Calculated properties

According to GGA-PBEsol, triclinic CsKTl₂O₂ in P-1, triclinic has a theoretical widest DOS gap near the Fermi level EF of 1.262 eV and a theoretical HOMO-LUMO gap of 1.262 eV.

At the LDA level, monoclinic RhSi(010) surface in P2₁/c, monoclinic (6.9 Å film) shows a theoretical Eg of 0.00 eV.

When MoSSe (P3m1) is measured, the optical gap is 1.68 eV (film, 1 layer, photoluminescence). At the PBE0 level, a neutral Mo monovacancy (next to 6 Se) in hexagonal MoSSe in P-6m2, hexagonal (24-atom cell) (remark: doubtful) shows a theoretical widest DOS gap near the Fermi level EF of 0.920 eV and a theoretical HOMO-LUMO gap of 0.920 eV.

According to HSE06@PBE, rhombohedral CdZnSe₂(11-20) surface in R3m, rhombohedral (8.3 Å film) has a conduction band minimum below the vacuum level of 3.85 eV.

At the WC level, a neutral Se monovacancy in rocksalt PbSe in Fm-3m, cubic (32-atom cell, Pb-rich) (remark: doubtful) shows a formation enthalpy of 1.43 eV.

According to MACE-MPA-0 (machine-learned potential), Al on the Si site (12-fold site) in monoclinic TiSi₂ in C2/c, monoclinic (1 in 20) has an energy of substitution of 0.26 eV.

At the HSE level, sinoite (Si₂N₂O) shows a theoretical widest DOS gap near the Fermi level EF of 6.455 eV and a theoretical HOMO-LUMO gap of 6.455 eV.

At the r²SCAN level, O on the N site in rhombohedral HfZrCN in R3m, rhombohedral (25% O) shows a cell parameter a of 3.259 Å, a c lattice constant of 16.04 Å, an average distance from the dopant site to its 6 nearest neighbors of 2.364 Å and a change in average atomic volume of 0.100 %.

At the GGA-PBEsol level, a (001)-cut slab of SnBi (about 10 Å thick) shows a cell parameter a of 6.383 Å, a length of lattice vector b of 11.08 Å, a mean nearest-neighbour distance of 3.076 Å and a thickness d from the bottommost to the topmost atom of 7.651 Å.

At the GGA-PBE level, a neutral Ge interstitial in Ge3N4 in I-43d (28-atom cell, Ge-rich) (remark: doubtful) shows a formation enthalpy of 7.22 eV.

According to GGA-PBE, Na5H7Se4O18 in P-1 has a theoretical widest DOS gap near the Fermi level EF of 3.304 eV and a theoretical HOMO-LUMO gap of 3.304 eV.

At the GGA-PBEsol level, Zn5SSe3Te in Imm2 shows a theoretical Eg of 1.01 eV.

According to PET-OMAD-S (machine-learned potential), cubic LaB₆(111) surface in Pm-3m, cubic (11.9 Å film) has a surface formation energy of 1.46 J m⁻².

At the GGA-PBE level, monoclinic ZrNb in P2₁/m, monoclinic shows a theoretical Eg of 0.00 eV.

At the GGA-PBE level, a neutral W vacancy in NbWAlC in P-6m2 (32-atom cell) shows a D(E) averaged from about 0.4 eV below to about 0.4 eV above EF of 0.377 states/eV per atom.

At the GGA-PBE level, O on the N site (next to 6 Hf) in cubic Hf₃InN₄ in Pm-3m, cubic (1 in 16) shows a D(E) averaged from about 0.4 eV below to about 0.4 eV above EF of 0.270 states/eV per atom.